Simulation summary

Formula  Symmetry  Method  Remark  Atomic volume [Å^3/atom]  lab value
SrMgGe3  Cmcm  PET-MAD-S 1.6 (machine-learned potential)  -  23  -
Ti8CdCu3  C2/m  DFT-PBEsol  -  16  -
LaAg2Al2  I4/mmm  DFT (r2SCAN)  -  22  -
CrPt7  P-1  DFT-PBEsol  -  15  -
Ag2Cu3Al  P2/m  MACE-MPA-0 (machine-learned potential)  -  14  -
In8SeS3  Cm  DFT-PBEsol  -  24  -
V4WRu  P4/mmm  DFT (r2SCAN)  -  14  -
AgZn2AlSe4  Pm  hybrid DFT (HSE06)  -  24  -
SrCaCo4N4  I422  hybrid DFT (HSE06)  -  14  -
CaCo2N2  I4/mcm  hybrid DFT (HSE06)  -  14  -
body-centered cubic sodium  -  PET-OMat-S (machine-learned potential)  -  37  volume = 37.98 Å³/atom (78 K, diffraction)
platinum(II) sulfide  P42/m  DFT-PBEsol  -  17  PtS (P42/mmc): volume = 18.36 Å³/atom (diffraction)
Cd4ZnHgS6  Cm  optB88-vdW  -  25  -
TlSbO4  Cmmm  DFT (r2SCAN)  -  13  -
full-Heusler TiFe2Si  -  HISS+SOC  -  11  -
CsRbAg2Br6  I-4m2  DFT (r2SCAN)  -  32  -
PtCoMn4  P21/m  DFT-PBEsol  doubtful  12  -
W3Cr2  P4/mmm  DFT-PBEsol  -  14  -
TiNbMo2  Fm-3m  DFT (r2SCAN)  -  16  -
BaAgAl2  C2/m  BEEF-vdW  -  28  -
SrGaNbO5  C2/c  DFT-PBEsol  -  14  -
Sc2Ru4GaAl  P4/mmm  PET-MAD-S 1.6 (machine-learned potential)  -  15  -
Ga2PAs  Pmc21  GFN1-xTB (tight binding)  -  23  -
Nb2TeS2  Cm  DFT-PBEsol  -  20  -